Simulation summary

* SnOS (space group No. 198), +3% uniaxial strain along [110], other dimensions held: PET-OMat-S (machine-learned potential) energy relative to the unstrained cell 4.902 meV/atom, uniaxial stress, positive in tension 3.020 GPa
* TaPbSe2 (space group No. 187): SevenNet-0 (machine-learned potential) volume 24.9 Å³/atom; vs experimental value: volume 23.96 Å³/atom (diffraction)
* LaMg2B (space group No. 180): PBE formation energy 0.23 eV/atom
* MgCdZn2S4 (space group Pm): PBEsol hole mass (harmonic mean over directions) 0.473 m_e
* In4S5Se (space group C2), +1% uniaxial strain along [100]: r2SCAN volume 22.9 Å³/atom
* InTe, two-dimensional (2D) nanosheet: HSE06@PBE ionization energy 5.34 eV
* ZrPt2NiSi4 (space group Pm), +1.2% uniaxial strain along [001]: PBEsol density of states within about 0.2 eV of the Fermi level 0.542 states/eV per atom, energy relative to the unstrained cell 0.612 meV/atom, uniaxial stress, positive in tension 1.069 GPa
* SrPb3 (space group Pm-3m): PBEsol density of states within about 0.4 eV of the Fermi level 0.474 states/eV per atom